r2SCAN+D3(BJ)-ATM predicts that oxygen [P42/mnm, tetragonal] has a magnetic moment of 1.00 Bohr magnetons per atom. r²SCAN predicts that Y2TeH4 [R-3m] has a modulus of rigidity (Hill average) of 56.42 GPa, a Hill Young's modulus E_H of 136.3 GPa, a second-order elastic constant C11 of 166.7 GPa, a second-order elastic constant C12 of 39.52 GPa and a second-order elastic constant C13 of 28.69 GPa. SevenNet-0 (machine-learned potential) predicts that Hg2SnPbAs4 [I-42m, tetragonal] has a modulus of rigidity (Hill average) of 9.10 GPa, a Hill Young's modulus E_H of 25.45 GPa, a second-order elastic constant C11 of 50.51 GPa, a second-order elastic constant C12 of 37.18 GPa, a second-order elastic constant C13 of 37.20 GPa and a second-order elastic constant C33 of 49.08 GPa. HSE predicts that Zn2SnSe4 [I-4, tetragonal] (remark: without LO-TO splitting) has a highest-frequency Γ mode without LO–TO splitting of 247 cm-1. r²SCAN gives Cd4S2SeTe [R3m, rhombohedral] (uniaxially strained by +0.75% along [1-100]) a mean atomic volume of 28.6 Å^3/atom. r2SCAN+rVV10 predicts that Pt4S3Se3Te2 [P3m1, trigonal] (cell parameters taken from Hf4S3Se3Te2) (remark: without LO-TO splitting) has a highest-frequency Γ mode without LO–TO splitting of 308 cm-1. r2SCAN+rVV10 gives Mn2CoAl [F-43m, cubic] (strained +3% in shear between [110] and [001]) (remark: doubtful: the run may have ended in a false, metastable or unconverged electronic or spin state) a maximum local spin moment of 3.651 Bohr magnetons. GGA-PBEsol gives PbGe5 [Imm2] a mean atomic volume of 25.5 Å^3/atom. PET-OMAD-S (machine-learned potential) predicts that InGa6As5Sb2 [Imm2] (-1% biaxial strain in the (001) plane) has a mean atomic volume of 24.8 Å^3/atom. SevenNet-0 (machine-learned potential) predicts that BaSr3Zn2 [P4mm, tetragonal] (uniaxially strained by -1% along [001]) (remark: without LO-TO splitting) has a highest-frequency Γ mode without LO–TO splitting of 99 cm-1. HSE predicts that Ba2RuAlO6 [Fm-3m, cubic] (strained +3% in shear between [110] and [001]) (remark: not the ground state) has a lowest zone-center optical phonon frequency (negative if imaginary) of 135.2 cm-1. CHGNet 0.3.0+D3(BJ) (machine-learned potential) gives Mg2HgZn2O5 [R3m, rhombohedral] (remark: without LO-TO splitting) a highest-frequency Γ mode without LO–TO splitting of 543 cm-1. HSE gives TiRhCu2Al8 [P422, tetragonal] a near-Fermi-level density of states (DOS, window half-width ≈ 0.4 eV) of 0.359 states/eV per atom. HSE gives Mn2AgAl3 [P4/mmm, tetragonal] a calculated VBM–CBM gap of 0.00 eV. PET-OMat-S (machine-learned potential) predicts that cubic boron monophosphide ((110) in-plane biaxial strain of -3%) has a mean phonon thermal conductivity κ_ph at a temperature of 300 K of 552.2 W/(m·K) and an orientation-averaged phonon thermal conductivity at 300 K for isotopically pure material of 630.3 W/(m·K). As measured, unstrained BP (F-43m) has a thermal conductivity of 350 W/(m K) (300 K). GGA-PBEsol gives BaZnAgGe2 [I-4m2, tetragonal] a lowest zone-center optical phonon frequency (negative if imaginary) of 43.83 cm-1, a basal-plane ρ_e-ph at 300 K of 25.10 μΩ·cm, a phonon-induced electrical resistivity in the c direction at 300 K of 26.09 μΩ·cm, an electron-phonon coupling strength λ of 0.493 and an electron mean free path λ (300 K) of 8.146 nm. r²SCAN gives Ti2GaN [R-3m, rhombohedral] (strained +0.75% in shear between [1-100] and [0001]) a lowest zone-center optical phonon frequency (negative if imaginary) of 131.4 cm-1. r²SCAN gives NaBaAs [F-43m] an average electronic part of the relative permittivity of 6.021, an isotropically averaged refractive index n(λ → ∞) of 2.454 and a birefringence Δn (n_e − n_o) of 0.000. MACE-MPA-0 (machine-learned potential) gives Ca2Cu2PAs [P-6m2, hexagonal] a second-order elastic constant C44 of 36.88 GPa, a Hill-averaged Poisson ratio of 0.248, a longitudinal wave velocity of the polycrystalline aggregate of 5.289 km s⁻¹, a transverse sound velocity v_t of the polycrystalline aggregate of 3.062 km s⁻¹ and a Debye temperature from elastic constants of 376.0 K. BLYP gives MoW2 [Cmme, orthorhombic] (cell parameters taken from TaW2) a near-Fermi-level density of states (DOS, window half-width ≈ 0.2 eV) of 0.573 states/eV per atom. r²SCAN predicts that Ga5As3Sb2 [I-4m2, tetragonal] has a formation energy from the elements of -0.34 eV/atom. DD-RSH-CAM gives wurtzite gallium monophosphide [P63mc, hexagonal] (uniaxially strained by -0.8% along [11-20]) a calculated VBM–CBM gap of 2.15 eV. Experiment gives GaP (P63mc) a band gap of 2.19 eV (nanostructure, film, 10 K, photoluminescence excitation). r²SCAN predicts that NiRhF6 [R-3, rhombohedral] ((0001) in-plane biaxial strain of +1.2%) has a maximum local spin moment of 1.804 Bohr magnetons, a strain energy of 0.544 meV atom⁻¹ and an average in-plane stress (σ_xx + σ_yy)/2 (tensile > 0) of 0.615 GPa. HSE predicts that CuInAl3GaSe8 [R3m, rhombohedral] has a formation energy from the elements of -0.79 eV/atom. GGA-PBEsol predicts that VIr3 [Pm-3m] has a lowest zone-center optical phonon frequency (negative if imaginary) of 123.7 cm-1. r2SCANh+SOC gives CdZn4Se4Te [R3m, rhombohedral] a calculated VBM–CBM gap of 0.47 eV. r2SCAN+rVV10+SOC gives CsPb2F5 [I4/mmm, tetragonal] (uniaxially strained by +0.8% along [100]) a mean atomic volume of 18.6 Å^3/atom. DFT-LDA predicts that MgCdSn2P4 [I-4, tetragonal] has a mean atomic volume of 24.2 Å^3/atom. GGA-PBEsol gives Ga3AlN2P2 [P3m1] a mean atomic volume of 15.3 Å^3/atom. r²SCAN predicts that Pt5Ga [P-62m, hexagonal] has a near-Fermi-level density of states (DOS, window half-width ≈ 0.2 eV) of 0.976 states/eV per atom. DFT-LDA gives TiZnSi [Cmcm, orthorhombic] a calculated VBM–CBM gap of 0.00 eV. r²SCAN predicts that sodium hafnate [C2/c, monoclinic] (remark: doubtful: two programs disagree under PBEsol) has a directional harmonic mean hole mass ⟨1/m_h*⟩⁻¹ of 2.821 m_0.